At the r2SCANh level, BaYCuS3 (space group Cmcm) shows a formation energy of -2.04 eV per atom.

According to r²SCAN, Hf4GaC2 (space group Cmcm) has a density of 12.21 g/cm³, an energy above competing phases of 35 meV/atom, a cohesive energy of 7.10 eV/atom and a states at Fermi level of 0.41 per eV per atom.

As measured, Ca2InN (Cmcm) has a volume of 22.16 Å³/atom (diffraction). At the r²SCAN level, Ca2InN (space group Cmcm) shows a volume of 22.0 Å³ per atom.

According to r²SCAN, RbLiCeO3 (space group Cmcm) has a volume of 16.4 Å³ per atom.

According to r²SCAN, La2Pt4Cu3 (space group Cmce) has a volume of 18.0 Å³ per atom.

According to r²SCAN, gallium orthoarsenate (space group C2221) has a lattice thermal conductivity in its best direction at 300 K by the Boltzmann equation in r2SCAN of 5.59 W/(m K).

At the r²SCAN level, Ca4Bi3 (100) (space group I-43d) shows a surface energy of 0.54 J/m².

At the r²SCAN level, Li2PbGeO4 (space group I-42m) shows a lattice thermal conductivity along a at 300 K by the Boltzmann equation in r2SCAN of 2.71 W/(m K), a lattice thermal conductivity along b at 300 K by the Boltzmann equation in r2SCAN of 2.71 W/(m K), a lattice thermal conductivity along c at 300 K by the Boltzmann equation in r2SCAN of 1.92 W/(m K), a free path beyond which half of the heat is carried at 300 K by the Boltzmann equation in r2SCAN of 4.3 nm, a mean lattice thermal conductivity with one isotope of each element at 300 K by the Boltzmann equation in r2SCAN of 2.46 W/(m K) and a share of the heat-carrying phonons' scattering that is by four-phonon collisions at 300 K by the Boltzmann equation in r2SCAN of 12.5 %.